DFT results

r2SCAN predicts that hexagonal dinickel germanide (Ni$_2$Ge) (P6$_3$/mmc, hexagonal) (at 10 GPa) has a volume of 11.0 Å³ per atom. CHGNet 0.3.0 (machine-learned potential) predicts that tetragonal Ba1 Mg1 O4 V1 (I4mm, tetragonal) has a volume of 14.7 Å³ per atom. r2SCAN predicts that cubic N4 Sc3 Ti1 (Pm-3m, cubic) (+1% uniaxial strain along [111]) has a volume of 10.9 Å³ per atom. When Fe1 Ni1 (P4/mmm) is measured, the volume is 11.49 Å³/atom (diffraction). EAM (force field) gives rhombohedral Fe1 Ni1 (R-3m, rhombohedral) a volume of 11.2 Å³ per atom. SevenNet-0 (machine-learned potential) predicts that orthorhombic ordered Hf$_{0.25}$Zr$_{0.75}$O$_2$ (Amm2, orthorhombic) has a volume of 11.6 Å³ per atom. SevenNet-0 (machine-learned potential) predicts that tetragonal Ge2 Ni1 Ru1 (P4/mmm, tetragonal) (+1.5% biaxial strain in the (001) plane) has a volume of 14.0 Å³ per atom. PBE predicts that hexagonal Cl3 N3 Ni2 Sc2 (P-6m2, hexagonal) has a volume of 15.2 Å³ per atom. PBE predicts that monoclinic C6 Hf2 Ta3 W1 (C2, monoclinic) (-2% uniaxial strain along [100]) has a volume of 11.4 Å³ per atom.